First-principles data

Task: estimate the LDA result for cubic ordered RuGe<sub>0.5</sub>Si<sub>0.5</sub> (Fm-3m, no. 225).
Answer: density of states within about 0.4 eV of the Fermi level 0.205 states/eV per atom

Q: What does r2SCAN give for a neutral As monovacancy (site 2 of 2) in trigonal Ti<sub>2</sub>As (P31m, no. 157) (54-atom supercell)?
A: The density of states within about 0.4 eV of the Fermi level is 0.787 states/eV per atom.

Q: What does OFR2 give for neutral interstitial C in tetragonal MgIn<sub>5</sub>Se<sub>8</sub> (I-4m2, no. 119) (28-atom host supercell, chemical potentials taken from the elemental phases) (remark: doubtful: it includes the strain energy of another functional's geometry)?
A: The formation energy is 3.60 eV.

Task: estimate the HISS result for monoclinic Bi<sub>3</sub>TeSe<sub>3</sub> (P2<sub>1</sub>/m, no. 11).
Answer: calculated band gap 0.00 eV

Q: What does BLYP give for Tl incorporated on the Al sublattice (next to 5 Al) in tetragonal BaRhAl<sub>6</sub> (P4/mmm, no. 123) (1-in-24 replacement) (remark: doubtful: it includes the strain energy of another functional's geometry)?
A: The substitution energy is 0.68 eV.

Q: What does MEAM (force field) give for the (110) surface plane of bcc Fe (film thickness 5.9 Å)?
A: The surface energy is 2.35 J/m2.
When Fe (δ, Im-3m) is measured, the mean surface energy is 2.08 J/m² (at the melting point).

Q: What does r2SCAN give for Pd incorporated on the Pt sublattice in orthorhombic Pt<sub>2</sub>Cu<sub>5</sub>Ge (Pbam, no. 55) (1-in-8 replacement)?
A: The substitution energy is 0.13 eV.

Q: What does N12-SX give for the (110) surface plane of orthorhombic ordered In<sub>0.5</sub>Al<sub>0.5</sub>As<sub>0.5</sub>Sb<sub>0.5</sub> (Pmn2<sub>1</sub>, no. 31) (film thickness 3.7 Å)?
A: The electron affinity is 3.15 eV.

Task: estimate the LDA result for a neutral La monovacancy in tetragonal CaMgLaAg (P4mm, no. 99) (32-atom host supercell, chemical potentials taken from the elemental phases) (remark: doubtful: it includes the strain energy of another functional's geometry).
Answer: formation energy 1.47 eV

Task: estimate the PBEsol result for orthorhombic ordered Nb<sub>3</sub>Sn<sub>0.5</sub>Ge<sub>0.5</sub>C (Amm2, no. 38).
Answer: calculated band gap 0.00 eV

Task: estimate the SevenNet-0 (machine-learned potential) result for the (110) surface plane of C1b MnRhSb (film thickness 4.2 Å).
Answer: surface energy 1.33 J/m2

Task: estimate the r2SCAN result for monoclinic TaTiNb<sub>5</sub>V<sub>5</sub> (P2/m, no. 10).
Answer: density of states within about 0.4 eV of the Fermi level 1.444 states/eV per atom

Q: What does HSE06+D3(BJ) give for P incorporated on the Se sublattice (next to 3 Zr) in trigonal Hf<sub>2</sub>ZrSe<sub>2</sub>Te<sub>4</sub> (P3m1, no. 156) (1-in-8 replacement) (remark: doubtful: it includes the strain energy of another functional's geometry)?
A: The substitution energy is 1.64 eV.

Q: What does HSE06 give for the (11-20) surface plane of trigonal K<sub>2</sub>SiH<sub>6</sub> (P-3m1, no. 164) (film thickness 5.3 Å)?
A: The surface energy is 0.36 J/m2.

Q: What does HSE06 give for neutral antisite Nb on the Al sublattice (next to 8 Al, 3 Nb and 1 W) in orthorhombic TiNb<sub>2</sub>WAl<sub>12</sub> (Cmm2, no. 35) (48-atom supercell)?
A: The density of states within about 0.4 eV of the Fermi level is 0.184 states/eV per atom.

Q: What does LDA give for a neutral Bi monovacancy (site 2 of 2) in triclinic Bi<sub>2</sub>Se<sub>3</sub> (P-1, no. 2) (30-atom cell, Bi-rich growth conditions) (remark: doubtful: it includes the strain energy of another functional's geometry)?
A: The formation energy is 4.09 eV.

Task: estimate the HSE06 result for hexagonal Nb<sub>2</sub>Co<sub>3</sub>Ge (P6<sub>3</sub>/mmc, no. 194).
Answer: calculated band gap 0.00 eV

Q: What does r2SCAN+rVV10 give for the (010) surface plane of orthorhombic BaO<sub>6</sub>Cl<sub>2</sub> (Fdd2, no. 43) (film thickness 13.3 Å) (remark: doubtful: it includes the strain energy of another functional's geometry)?
A: The surface energy is 0.32 J/m2.

Q: What does LDA give for a neutral Li monovacancy in trigonal Li<sub>2</sub>TeCl<sub>6</sub> (P-31m, no. 162) (27-atom supercell)?
A: The calculated widest gap near the Fermi level is 2.672 eV and the calculated gap between filled and empty levels is 0.000 eV.

Task: estimate the PET-OMat-S (machine-learned potential) result for the (100) surface plane of tetragonal B<sub>2</sub>NP (P-4m2, no. 115) (film thickness 10.1 Å).
Answer: surface energy 1.10 J/m2

Task: estimate the LDA result for orthorhombic In<sub>2</sub>BiS<sub>4</sub> (Imma, no. 74).
Answer: density of states within about 0.4 eV of the Fermi level 0.253 states/eV per atom

Task: estimate the r2SCAN result for L10 CoPt (P4/mmm, no. 123).
Answer: lattice constant a 2.676 Å and lattice constant c 3.730 Å
When CoPt (P4/mmm) is measured, a = 2.691, c = 3.684 Å (diffraction).

Task: estimate the LDA result for the (10-11) surface plane of rhombohedral Co<sub>2</sub>AgSn<sub>4</sub> (R-3m, no. 166) (film thickness 7.1 Å) (remark: doubtful: it includes the strain energy of another functional's geometry).
Answer: surface energy 1.15 J/m2

Task: estimate the MACE-MPA-0 (machine-learned potential) result for orthorhombic Ga<sub>6</sub>N<sub>3</sub>P<sub>2</sub>As (C222, no. 21).
Answer: shear modulus (Hill average) 35.88 GPa, Young's modulus (Hill average) 91.92 GPa, Poisson's ratio (Hill average) 0.281 and Vickers hardness (empirical estimate) 5.418 GPa

Q: What does HSE12 give for the (010) surface plane of orthorhombic Ba<sub>2</sub>Se<sub>3</sub> (Cmc2<sub>1</sub>, no. 36) (film thickness 8.8 Å)?
A: The ionization energy is 6.05 eV.

Task: estimate the HSE06 result for Co incorporated on the Ru sublattice in tetragonal MgRuNi<sub>2</sub>C (P4/mmm, no. 123) (1-in-6 replacement) (remark: doubtful: the average over energy may be far from the value at the Fermi level itself, and can even change the other way).
Answer: density of states within about 0.4 eV of the Fermi level 0.159 states/eV per atom

Task: estimate the HSE06 result for the (110) surface plane of tetragonal SrHfPd<sub>2</sub> (P4/mmm, no. 123) (film thickness 9.6 Å).
Answer: work function 2.86 eV

Task: estimate the r2SCAN result for a neutral La monovacancy in trigonal BaLaAl<sub>2</sub>Ge<sub>2</sub> (P-3m1, no. 164) (54-atom supercell).
Answer: density of states within about 0.4 eV of the Fermi level 0.433 states/eV per atom

Q: What does r2SCAN give for Ge substituting for In in Pd3In (Pm-3m) (1 in 8)?
A: The density of states within about 0.4 eV of the Fermi level is 0.689 states/eV per atom.

Q: What does optPBE-vdW give for the (11-20) surface of Sc4Pd2NiZn (R-3m) (6.9 Å film) (remark: doubtful: it includes the strain energy of another functional's geometry)?
A: The surface energy is 1.30 J/m2.

Q: What does r2SCAN+D3(BJ) give for O incorporated on the N sublattice in tetragonal YZr<sub>4</sub>N<sub>4</sub> (I4/m, no. 87) (1-in-16 replacement) (remark: doubtful: it includes the strain energy of another functional's geometry)?
A: The substitution energy is -1.49 eV.

Q: What does SOGGA give for a neutral In monovacancy (12-fold site) in tetragonal CaPt<sub>2</sub>In<sub>7</sub> (I4/mmm, no. 139) (30-atom supercell)?
A: The density of states within about 0.4 eV of the Fermi level is 0.431 states/eV per atom.